First-principles data

## SiO2 (I41/amd)
r2SCAN results
remark: without LO-TO splitting
maximum zone-center phonon frequency (no LO-TO splitting): 1259 cm^-1
measured: SiO2 (P42/mnm): highest zone-centre phonon = 966.2 cm⁻¹ (Raman)

## CaLaCd (I4mm)
PBEsol results
remark: without LO-TO splitting
maximum zone-center phonon frequency (no LO-TO splitting): 141 cm^-1

## AuCu₂Li (I4̄m2)
PBEsol results
remark: without LO-TO splitting
maximum zone-center phonon frequency (no LO-TO splitting): 416 cm^-1

## Zr₃TiSe (Pm3̄m)
N12 results
remark: without LO-TO splitting
maximum zone-center phonon frequency (no LO-TO splitting): 422 cm^-1

## ZrNbTi₂Si₄ (Pmmm)
PET-OMat-S (machine-learned potential) results
remark: without LO-TO splitting
maximum zone-center phonon frequency (no LO-TO splitting): 384 cm^-1

## Al₆SbAs₅ (R3)
GFN1-xTB (tight binding) results
remark: without LO-TO splitting
maximum zone-center phonon frequency (no LO-TO splitting): 360 cm^-1

## FePd₇ (Fm3̄m)
PBEsol results
remark: without LO-TO splitting
maximum zone-center phonon frequency (no LO-TO splitting): 246 cm^-1

## Zr₆MnSn₂ (P6̄2m)
PET-OMat-S (machine-learned potential) results
remark: without LO-TO splitting
maximum zone-center phonon frequency (no LO-TO splitting): 214 cm^-1

## MgGaB₄ (Immm)
MACE-MPA-0 (machine-learned potential) results
remark: without LO-TO splitting
maximum zone-center phonon frequency (no LO-TO splitting): 699 cm^-1

## Ti₂Ir₄Ni₂B (I4/mmm)
MACE-MPA-0 (machine-learned potential) results
remark: without LO-TO splitting
maximum zone-center phonon frequency (no LO-TO splitting): 711 cm^-1

## PbGe3 (I-42d)
PET-OMat-S (machine-learned potential) results
remark: without LO-TO splitting
maximum zone-center phonon frequency (no LO-TO splitting): 246 cm^-1

## ordered Sr₀.₅Ba₀.₅NbO₃ (P4/mmm)
SevenNet-l3i5 (machine-learned potential) results
remark: without LO-TO splitting
maximum zone-center phonon frequency (no LO-TO splitting): 554 cm^-1